{"formula": "AlBNP", "sg": "P-6m2", "xc": "PBE+D3(BJ)", "remark": "doubtful: the gap is so narrow that the bands may be crossed or inverted", "computed min. direct gap [eV]": 0.459}
{"formula": "barium aluminum tantalate", "sg": "P4/mmm, No. 123", "xc": "HSE06", "computed min. direct gap [eV]": 2.588}
{"formula": "SnZrBa2O6", "sg": "P4/mmm, No. 123", "xc": "PBE", "computed min. direct gap [eV]": 3.156, "measured": "BaZr0.5Sn0.5O3 (alloy, Pm-3m): band gap 4.2 eV (UV-vis diffuse reflectance at room temperature)"}
{"formula": "TaLiS3", "sg": "R3c, No. 161", "xc": "PBE0@PBE", "computed min. direct gap [eV]": 2.358}
{"formula": "ordered Ge0.5Si0.5O2", "sg": "Cmmm, No. 65", "case": "under uniaxial strain of +1% in the [100] direction", "xc": "HSE06@PBE", "computed min. direct gap [eV]": 4.578}
{"formula": "GaAlO3", "sg": "Cm", "case": "+1.5% biaxial strain in the (001) plane, other dimensions held", "xc": "PBE0@PBE", "computed min. direct gap [eV]": 5.581, "measured": "GaAlO3 (alloy, R-3c): band gap 6.45 eV (film, XPS energy-loss onset)"}
{"formula": "zirconium germanate", "sg": "P-4m2, No. 115", "xc": "GW (G0W0@PBE)", "computed min. direct gap [eV]": 2.316}
{"formula": "Sr2ZrHfO6", "sg": "Amm2", "xc": "GW (G0W0@PBE)", "computed min. direct gap [eV]": 5.472}
{"formula": "ordered W0.5Mo0.5O3", "sg": "P21, No. 4", "case": "+3.38% shear, axes [100] and [010]", "xc": "optB88-vdW", "computed min. direct gap [eV]": 1.322}
{"formula": "GaAlPAs", "sg": "R3m", "case": "+1% biaxial strain in the (11-20) plane", "xc": "GW (G0W0@PBE)", "computed min. direct gap [eV]": 2.113}
{"formula": "hexagonal La2O3", "sg": "P-3m1", "xc": "AM05", "computed min. direct gap [eV]": 3.956, "measured": "La2O3 (C-form, Ia-3): optical gap 5.6 eV (film, onset of strong absorption, UV absorption edge)"}
{"formula": "Al2YLaO6", "sg": "R32, No. 155", "case": "+2.4% isotropic strain within the (0001) plane", "xc": "PBEsol", "computed min. direct gap [eV]": 4.498}